Cu2P7 (C2/m, #12); rev-vdW-DF2; average volume per atom 17.9 Å3/atom
RhZn13 (C2/m, #12); rev-vdW-DF2; average volume per atom 14.7 Å3/atom
Rh5Si3 (Pbam, #55); rev-vdW-DF2; average volume per atom 13.4 Å3/atom
gamma-TiH (P42/mmc); rev-vdW-DF2; average volume per atom 9.9 Å3/atom
Ir2Al9 (P21/c, #14); rev-vdW-DF2; average volume per atom 16.4 Å3/atom; vs experiment: volume = 16.23 Å³/atom (diffraction)
platinum tetrafluoride (Fdd2, #43); rev-vdW-DF2 (remark: has imaginary modes); average volume per atom 12.9 Å3/atom; vs experiment: volume = 12.71 Å³/atom (293 K, diffraction)
NiAl3 (Pnma); rev-vdW-DF2; average volume per atom 14.6 Å3/atom
iridium (Fm-3m, #225); RPBE; average volume per atom 14.7 Å3/atom